DFT results

| Crystal | Space group | Case | Functional | Remark | Result | experiment |
|---|---|---|---|---|---|---|
| tetragonal In<sub>2</sub>GaP<sub>3</sub> | I-4m2 | lattice fixed to that of In<sub>2</sub>GaAs<sub>3</sub> | GGA-PBEsol | doubtful: a control may not isolate what it is meant to, or may not be quite as described | elastic constant C44 41.31 GPa | - |
| hexagonal Al<sub>4</sub>AsPS<sub>3</sub> | P-6m2 | - | MACE-MPA-0 (machine-learned potential) | - | volume 20 Å³/atom | - |
| CuInSn2 | P-3m1 | - | WC | - | volume 24 Å³/atom | - |
| orthorhombic Sn<sub>5</sub>CdO<sub>6</sub> | Pmm2 | -1% equibiaxial strain in (001) | PBE+D3(BJ) | - | volume 17 Å³/atom | - |
| rhombohedral MgAg | R-3m | -3% equibiaxial strain in (0001) | SevenNet-l3i5 (machine-learned potential) | - | volume 18 Å³/atom | unstrained MgAg (Pm-3m): volume 16.85 Å³/atom (diffraction) |
| Cu6ZnBi | Pmm2 | +1% biaxial strain in the (010) plane | r2SCAN meta-GGA | - | volume 14 Å³/atom | - |
| orthorhombic Hg<sub>4</sub>GaVO<sub>8</sub> | F222 | under +5.4% shear between [001] and [010] | PBE+D3(BJ) | - | calculated band gap 0.8 eV | - |
| tetragonal ordered Hf<sub>0.75</sub>Zr<sub>0.25</sub>SiS | I4mm | +0.8% equibiaxial strain in (100) | CHGNet 0.3.0+D3(BJ) (machine-learned potential) | - | energy relative to the unstrained cell 1.835 meV/atom; mean in-plane stress, positive in tension 2.130 GPa | - |